We ran r2SCAN+rVV10 on ordered ScMn₂Si₀.₅Ge₀.₅C (No. 38) (shear strain of +6.75% between the [100] and [001] directions) and found that its density of states within about 0.2 eV of the Fermi level is 0.417 states/eV per atom, its spin polarisation near the Fermi level is -12.11 % and its largest spin moment on one atom is 1.924 μB.

When CaIn₂As (No. 123) is calculated with sX-LDA, the density of states within about 0.2 eV of the Fermi level is 0.354 states/eV per atom and the mean Fermi velocity is 8.892 10⁵ m/s.

When NbVB₆ (No. 8) (lattice fixed to that of MnVB₆) is calculated with SOGGA, the density of states within about 0.2 eV of the Fermi level is 0.153 states/eV per atom.

When Sr₂HfIrO₆ (No. 12) is calculated with DFT-PBEsol, the density of states within about 0.2 eV of the Fermi level is 0.488 states/eV per atom, the spin polarisation near the Fermi level is -31.96 %, the shear modulus (Hill average) is 50.08 GPa, the Young's modulus (Hill average) is 137.6 GPa, the largest spin moment on one atom is 0.392 μB and the Poisson's ratio (Hill average) is 0.374.

When TiSiGe (No. 43) is calculated with DFT (LDA), the density of states within about 0.2 eV of the Fermi level is 0.355 states/eV per atom.

When RuCu₃Al₆ (No. 156) is calculated with mBEEF, the density of states within about 0.2 eV of the Fermi level is 0.198 states/eV per atom.

We ran DFT-PBEsol on ZrHfCrC (No. 187) (lattice fixed to that of ZrWCrC) and found that its density of states within about 0.2 eV of the Fermi level is 1.046 states/eV per atom and its largest spin moment on one atom is 0.000 μB.

We ran LDA (VWN) on Y₃ZrRh₄ (No. 123) ((001) plane strained biaxially by +2%) and found that its density of states within about 0.2 eV of the Fermi level is 0.635 states/eV per atom.

We ran DFT (r2SCAN) on Ti₂Nb₂CN (No. 156) and found that its density of states within about 0.2 eV of the Fermi level is 0.652 states/eV per atom.

We ran DFT-PBEsol on PtB (Cmcm) (on the lattice of NiB) and found that its density of states within about 0.2 eV of the Fermi level is 0.171 states/eV per atom and its mean Fermi velocity is 8.907 10⁵ m/s.

When fcc Co (uniaxially strained by -2% along [001]) is calculated with DFT (LDA), the density of states within about 0.2 eV of the Fermi level is 1.338 states/eV per atom, the mean Fermi velocity is 3.315 10⁵ m/s, the spin polarisation near the Fermi level is -45.15 %, the largest spin moment on one atom is 1.478 μB, the energy relative to the unstrained cell is 2.907 meV/atom and the uniaxial stress, positive in tension is -4.196 GPa. Experiment gives Co (cubic close-packed (fcc), nanocrystalline, Fm-3m) an ordered moment of 1.8 μB (film, 21.6 nm, for Co, 300 K, SQUID magnetometry).

We ran DFT (r2SCAN) on HfPd₂In (No. 123) and found that its density of states within about 0.2 eV of the Fermi level is 0.458 states/eV per atom, its mean Fermi velocity is 4.604 10⁵ m/s, its shear modulus (Hill average) is 37.75 GPa, its Young's modulus (Hill average) is 103.1 GPa, its elastic constant C11 is 175.0 GPa and its elastic constant C12 is 123.3 GPa.

When MoP₂ (No. 36) is calculated with BEEF-vdW, the density of states within about 0.2 eV of the Fermi level is 0.175 states/eV per atom.

We ran DFT-PBEsol on ScC₂ (No. 15) and found that its density of states within about 0.2 eV of the Fermi level is 0.262 states/eV per atom, its shear modulus (Hill average) is 44.69 GPa, its Young's modulus (Hill average) is 118.6 GPa, its Poisson's ratio (Hill average) is 0.327, its longitudinal speed of sound in a polycrystal is 7.126 km/s and its transverse speed of sound in a polycrystal is 3.615 km/s.

We ran DFT (r2SCAN) on InBi (P4/nmm) (remark: doubtful: it relaxed to a cell whose proportions differ from the given one's by over 8%) and found that its density of states within about 0.2 eV of the Fermi level is 0.233 states/eV per atom and its mean Fermi velocity is 6.116 10⁵ m/s.

We ran DFT (LDA) on LaNd₂SnO (No. 123) and found that its density of states within about 0.2 eV of the Fermi level is 4.460 states/eV per atom, its spin polarisation near the Fermi level is 89.48 % and its largest spin moment on one atom is 3.398 μB.

We ran hybrid DFT (HSE06) on UPtIn (P-62m) (+4.5% biaxial strain in the (10-10) plane) and found that its density of states within about 0.2 eV of the Fermi level is 0.431 states/eV per atom, its spin polarisation near the Fermi level is -1.35 % and its largest spin moment on one atom is 2.205 μB.

We ran PBEsol+SOC on Sc₂MnCdC (No. 123) (remark: not the ground state; doubtful) and found that its density of states within about 0.2 eV of the Fermi level is 0.678 states/eV per atom.

When MoOBr₂ (No. 12) is calculated with rev-vdW-DF2, the density of states within about 0.2 eV of the Fermi level is 0.406 states/eV per atom.

When Hf₄Si₂CN (No. 164) is calculated with revTPSS, the density of states within about 0.2 eV of the Fermi level is 0.323 states/eV per atom.

When ordered PbGe₀.₇₅Sn₀.₂₅ (No. 38) (1 GPa) is calculated with GAM, the density of states within about 0.2 eV of the Fermi level is 0.304 states/eV per atom.

We ran mBEEF on Fe₆PtPd (No. 225) and found that its density of states within about 0.2 eV of the Fermi level is 1.006 states/eV per atom, its spin polarisation near the Fermi level is -70.12 % and its largest spin moment on one atom is 2.999 μB.

When NiZn2Cu5 (Pmmm) is calculated with DFT (r2SCAN), the density of states within about 0.2 eV of the Fermi level is 0.349 states/eV per atom.

We ran DFT-PBEsol on RuRhAl (No. 63) and found that its density of states within about 0.2 eV of the Fermi level is 1.072 states/eV per atom.